Computed values

DFT-r2SCAN run on hcp gold in P63/mmc, +0.5% [11-20] uniaxial strain finished: softest optical mode frequency at q = 0 (negative if unstable) = 33.35 cm^-1
DFT-PBEsol run on antiperovskite Mg3NP finished: calculated min. direct gap = 1.719 eV
r2SCAN+rVV10 run on CdPb2I6 in C2/m, with the lattice vectors of MgPb2I6 finished: softest optical mode frequency at q = 0 (negative if unstable) = 15.93 cm^-1
PET-OMat-S+D3(BJ) (machine-learned potential) run on HgMg5S3Se3 in P3m1 (remark: without LO-TO splitting) finished: maximum zone-center phonon frequency (no LO-TO splitting) = 384 cm^-1
PET-MAD-S 1.6 (machine-learned potential) run on ZrTiSi2 in Amm2 finished: softest optical mode frequency at q = 0 (negative if unstable) = 172.0 cm^-1
DFT-HSE06 run on CaAl2S4 in I422 finished: calculated bandgap = 4.66 eV [observed: CaAl2S4 (Fddd): optical gap = 4.83 eV (at 13 K, by optical absorption, on a single crystal)]
DFT (LDA) run on MoWO5 in I4mm finished: electronic density of states near the Fermi level (within about 0.2 eV) = 0.396 states/eV per atom
DFT-r2SCAN run on YCu4Zn2 in I4/mmm, biaxially strained by +0.75% in the (001) plane finished: electronic density of states near the Fermi level (within about 0.2 eV) = 0.450 states/eV per atom, E(ε) − E(0) = 1.161 meV/atom, avg. in-plane stress (+ = tension) = 1.697 GPa
DFT-PBEsol run on Ga2BP3 in Cmc21 finished: atomic volume = 16.8 Å3/atom
DFT-HSE06 run on Pd3PtAs8 in R-3 finished: calculated bandgap = 0.00 eV
DFT-HSE06 run on Ge4F4I3Br in Cm finished: calculated bandgap = 3.26 eV
DFT-PBEsol run on BaAsF in Cmcm, biaxially strained by -2% in the (001) plane finished: calculated bandgap = 0.00 eV
DFT-r2SCAN run on PdZn2 in Fm-3m (remark: without LO-TO splitting) finished: maximum zone-center phonon frequency (no LO-TO splitting) = 185 cm^-1
DFT (LDA) run on Zr2FeZn in P4/mmm finished: net magnetic moment μ = 0.13 μB per atom
DFT-PBEsol run on Be2Zn3S3Se2 in R3m finished: calculated min. direct gap = 2.109 eV
PET-OMat-S (machine-learned potential) run on HfZrAsP in R3m finished: softest optical mode frequency at q = 0 (negative if unstable) = 136.7 cm^-1